{"compound": "SiTe2", "space_group": "I4/mcm", "method": "DFT (r2SCAN)", "a [Å]": 6.626, "lattice parameter c [Å]": 7.319, "D_calc [g cm⁻³]": 5.856, "average nearest-neighbor distance [Å]": 2.930, "distance from silicon to the closest atom in its first coordination shell [Å]": 3.112, "longest Si bond length in the first coordination shell [Å]": 3.112, "measured": "SiTe2 (CdI2 type, P-3m1): density = 4.39 g/cm³ (pycnometry)"}
{"compound": "Sn2SeSO10", "space_group": "C2, No. 5", "system": "at 1.5 GPa", "method": "DD-r2SCANH", "calculated band gap [eV]": 6.1}
{"compound": "WTe3Se8", "space_group": "R-3m, No. 166", "method": "r2SCAN+rVV10", "atomic volume [Å^3/atom]": 27}
{"compound": "SeBr3", "space_group": "Cm, No. 8", "system": "at 1 GPa", "method": "rev-vdW-DF2", "atomic volume [Å^3/atom]": 29}
{"compound": "HfFe5", "space_group": "F-43m, No. 216", "system": "(001) in-plane biaxial strain of +1%", "method": "DFT (r2SCAN)", "N(E) within ~0.2 eV of EF [states/eV per atom]": 0.365, "near-EF spin polarization [%]": -23.98, "largest local magnetic moment (spin contribution) [μ_B]": 3.056, "atomic orbital magnetic moment (most magnetic element) [μ_B]": 0.044, "strain energy Es [meV/atom]": 2.440, "mean biaxial stress (tension positive) [GPa]": 2.837}
{"compound": "SrRuTeO6", "space_group": "P-31c, No. 163", "method": "MACE-MPA-0+D3(BJ) (machine-learned potential)", "formation energy per atom [eV per atom]": -1.8}
{"compound": "La3FeAl2O9", "space_group": "Cmmm", "system": "+1.6% uniaxial strain along [010]", "method": "PET-OMat-S (machine-learned potential)", "strain energy Es [meV/atom]": 2.408, "uniaxial stress (tension positive) [GPa]": 4.273}
{"compound": "C18H10Cl2O2Se2", "space_group": "P21/c, No. 14", "method": "HSE06+D3", "atomic volume [Å^3/atom]": 12}
{"compound": "YSc2In2N5", "space_group": "R3m, No. 160", "method": "r2SCAN+rVV10", "calculated lowest direct bandgap [eV]": 1.523}
{"compound": "Mn6ZnSn", "space_group": "Pm, No. 6", "method": "HISS", "remark": "doubtful: the cells may be in different spin or electronic states, so their differences needn't come from the stated change", "magnetic moment [μB/atom]": 0.1}
{"compound": "Ni7Ge", "space_group": "Pmm2, No. 25", "method": "MACE-MPA-0 (machine-learned potential)", "formation energy per atom [eV per atom]": -0.1}
{"compound": "NbHf2Te3SSe2", "space_group": "Cm, No. 8", "method": "DFT (r2SCAN)", "N(E) within ~0.2 eV of EF [states/eV per atom]": 0.416}
{"compound": "lead(II,IV) oxide", "space_group": "Pbam, No. 55", "method": "B3PW91", "optical absorption threshold at 10 per micron [eV]": 3.496, "reflectance at 589 nm [%]": 17.40, "RI at 589 nm": 2.431, "optical constant k at λ = 589 nm": 0.000, "RI at 193 nm": 2.636, "optical constant k at λ = 193 nm": 1.331, "measured": "Pb3O4 (phase not stated): refractive index = 2.42 (powder, at 589 nm, pigment)"}
{"compound": "TaMo2CN2", "space_group": "P3m1", "method": "PET-OMat-S (machine-learned potential)", "min. optical phonon freq. at Γ (imag. as negative) [cm-1]": 131.2}
{"compound": "TaW3Mo4Ru4Pt4", "space_group": "Immm, No. 71", "method": "PET-OMat-S (machine-learned potential)", "atomic volume [Å^3/atom]": 15}
{"compound": "orthorhombic dinickel silicide", "method": "r2SCAN+rVV10", "atomic volume [Å^3/atom]": 11, "measured": "volume = 10.87 Å³/atom (diffraction)"}